First-principles data

[DFT-PBE] Li4Au3I13 [P23]: V/N = 70 Å^3/atom
[r2SCAN+D4] Zr3Te4I4 [P3m1, #156]: V/N = 36 Å^3/atom
[DFT-r2SCAN] CsPaSe3 [Pm-3m]: V/N = 34 Å^3/atom
[DFT-r2SCAN] Cu2SiSe3 [Imm2]: V/N = 21 Å^3/atom
[DFT-PBE] MgRuGe [P4/nmm, #129]: V/N = 18 Å^3/atom
[DFT-r2SCAN] CoNbTe2 [Cmce, #64]: V/N = 24 Å^3/atom [measured: volume = 22.05 Å³/atom (diffraction)]
[r2SCAN+D4] (SCl2)(POCl3) [C2/m, #12]: V/N = 27 Å^3/atom
[DFT-r2SCAN] CaCo2B2 [I4/mmm, #139]: V/N = 12 Å^3/atom
[DFT-r2SCAN] CsAuPb4 [I4/mcm, #140]: V/N = 39 Å^3/atom
[DFT-r2SCAN] Ba9Sr11O20 [R-3m]: V/N = 19 Å^3/atom
[DFT-r2SCAN] LiAlGe [F-43m]: V/N = 18 Å^3/atom [measured: volume = 17.81 Å³/atom (293 K, diffraction)]
[r2SCAN+U] sodium barium orthovanadate (NaBaVO4) [P3m1, #156]: V/N = 15 Å^3/atom
[r2SCAN+U] Ag3CoF6 [C2/m, #12]: V/N = 13 Å^3/atom
[DFT-r2SCAN] MgFeO3 [R3]: V/N = 10 Å^3/atom
[r2SCAN+rVV10] Cs2LiIr(CN)6 [Fm-3m]: V/N = 19 Å^3/atom [measured: volume = 19.25 Å³/atom (diffraction)]
[DFT-PBE] K2AuBi [Cmcm, #63]: V/N = 37 Å^3/atom
[DFT-r2SCAN] RbAgF3 [Pm-3m, #221]: V/N = 16 Å^3/atom [measured: RbAgF3 (I4/mcm): volume = 16.94 Å³/atom (diffraction)]
[r2SCAN+rVV10] V2OBr2 [I4/mmm, #139]: V/N = 20 Å^3/atom
[DFT-r2SCAN] CoCrAs2S2 [P21, #4]: V/N = 16 Å^3/atom
[DFT-r2SCAN] EuNi5 [P6/mmm, #191]: V/N = 14 Å^3/atom [measured: volume = 13.71 Å³/atom (diffraction)]
[DFT-r2SCAN] GdRhBiH2 [P63/mmc, #194]: V/N = 15 Å^3/atom
[DFT-r2SCAN] LiSr2AlSi2 [Pnma]: V/N = 24 Å^3/atom
[r2SCAN+rVV10] ScTeCl [Pmmn]: V/N = 29 Å^3/atom
[DFT-r2SCAN] Na3BiO4 [C2/m, #12]: V/N = 13 Å^3/atom [measured: Na3BiO4 (P2/c): volume = 13.08 Å³/atom (diffraction)]